{"compound": "AgGaSeS", "space_group": "Pc", "method": "LAK", "calculated band gap [eV]": 1.72, "expt.": "AgGaSeS (alloy, I-42d): band gap = 2.33 eV (nanostructure, UV-vis absorption edge extrapolation)"}
{"compound": "Rh5NiAl4(110) surface", "space_group": "P4/mmm, tetragonal", "system": "6.3 Å thin film", "method": "DFT-HSE06", "work function [eV]": 4.64}
{"compound": "Pb4SSe2Te", "space_group": "P2/m, monoclinic", "system": "neutral lead antisite on the tellurium site, simulation box of 32 atoms", "method": "DD-r2SCANH", "remark": "doubtful: the moment doesn't fit the electron count, so bands are partly filled on this k-mesh", "net spin moment of the cell [μB]": 1.5, "largest spin moment on one atom [μB]": 0.400}
{"compound": "SnGeSi4", "space_group": "I-4m2, tetragonal", "method": "DFT-HSE06", "calculated widest gap near the Fermi level [eV]": 0.807, "calculated gap between filled and empty levels [eV]": 0.807}
{"compound": "IrNiSi4(11-20) surface", "space_group": "R-3m, rhombohedral", "system": "3.9 Å thin film", "method": "SevenNet-l3i5 (machine-learned potential)", "surface energy [J/m²]": 1.21}
{"compound": "Li9BiSb2(001) surface", "space_group": "Immm, orthorhombic", "system": "13.9 Å thin film", "method": "DFT-r2SCAN", "calculated band gap [eV]": 1.20}
{"compound": "Y6Al2C", "system": "(111) slab, roughly 11 angstroms thick, using the ordered phase's crystallographic axes, outermost aluminum atoms replaced by indium", "method": "DFT-r2SCAN", "work function [eV]": 3.63}
{"compound": "Ba4TeSeH4", "space_group": "Cmmm", "method": "PET-MAD-S 1.6+D3(BJ) (machine-learned potential)", "bulk modulus [GPa]": 34}
{"compound": "InGaS2", "space_group": "P63mc", "system": "neutral Ga vacancy, 32-atom cell", "method": "DFT-r2SCAN", "remark": "doubtful: the moment doesn't fit the electron count, so bands are partly filled on this k-mesh", "net spin moment of the cell [μB]": 0.600, "largest spin moment on one atom [μB]": 0.060}
{"compound": "TiNbWRu", "space_group": "Pmmm", "method": "DFT-r2SCAN", "density of states within about 0.4 eV of the Fermi level [states/eV per atom]": 0.602}
{"compound": "BaCuMnSe3", "space_group": "Cmcm, orthorhombic", "method": "optB88-vdW", "remark": "doubtful: it includes the strain energy of another functional's geometry", "energy of formation [eV per atom]": -0.98}
{"compound": "cadmium silicon phosphide", "space_group": "I-42d, tetragonal", "method": "DFT-PBEsol", "remark": "doubtful", "static permittivity": 13.4}
{"compound": "Hf2TaNb3C6", "space_group": "P-3m1, trigonal", "system": "neutral niobium vacancy (site 1 of 2), simulation box of 36 atoms", "method": "r2SCAN+SOC", "density of states within about 0.4 eV of the Fermi level [states/eV per atom]": 0.259}
{"compound": "inverse perovskite Ca3SnO", "method": "DFT-PBEsol", "reflectance at 589 nm [%]": 41.22, "refractive index at 589 nm": 3.698, "extinction coefficient at 589 nm": 1.758, "refractive index at 193 nm": 1.348, "extinction coefficient at 193 nm": 1.676}
{"compound": "LaCu7O12", "space_group": "Im-3, cubic", "system": "neutral lanthanum antisite on the copper site (4-fold site), 40-atom host supercell, chemical potentials taken from the elemental phases", "method": "BEEF-vdW", "remark": "doubtful: it includes the strain energy of another functional's geometry", "defect formation energy [eV]": -4.79}
{"compound": "Nb2Ni", "space_group": "C2/m, monoclinic", "method": "DFT-PBEsol", "density of states within about 0.4 eV of the Fermi level [states/eV per atom]": 0.852}
{"compound": "L12 VIr3", "system": "vanadium-site indium, 1 of 8 replaced", "method": "DFT-r2SCAN", "density of states within about 0.4 eV of the Fermi level [states/eV per atom]": 0.573}
{"compound": "BaCa3Ag4Se2Te2F4", "space_group": "I4mm, tetragonal", "method": "DFT-HSE06", "energy of mixing from Ba2Ag2SeTeF2 and Ca2Ag2SeTeF2 in the P4mm structure [meV/atom]": 9.513}
{"compound": "La2Au4Ag3", "space_group": "Fmmm", "system": "(001) surface, 7.2 Å film", "method": "DFT-r2SCAN", "remark": "doubtful", "work function [eV]": 3.70}
{"compound": "TaW2Mo", "space_group": "Pmmm, orthorhombic", "system": "neutral tungsten vacancy (next to 4 Ta and 4 W), simulation box of 32 atoms", "method": "DFT-r2SCAN", "density of states within about 0.4 eV of the Fermi level [states/eV per atom]": 0.555}
{"compound": "Au2Ag3In2", "space_group": "C2/m, monoclinic", "method": "DFT (LDA)", "remark": "doubtful: it includes the strain energy of another functional's geometry", "energy of formation [eV per atom]": -0.07}
{"compound": "L10 NiPt", "system": "nickel-site vanadium, 1 of 16 replaced", "method": "r2SCAN+rVV10", "remark": "doubtful", "density of states within about 0.4 eV of the Fermi level [states/eV per atom]": 1.012, "spin polarisation near the Fermi level [%]": -57.77, "net spin moment of the cell [μB]": 17.4, "largest spin moment on one atom [μB]": 1.051}
{"compound": "Mn2FePtNi4Pd4", "space_group": "P1", "method": "r2SCAN+rVV10", "net moment [μB per atom]": 1.30}
{"compound": "Mg2PdSn2(001) surface", "space_group": "I41/amd, tetragonal", "system": "9.8 Å thin film", "method": "vdW-DF2", "remark": "doubtful: it includes the strain energy of another functional's geometry", "surface energy [J/m²]": 0.30}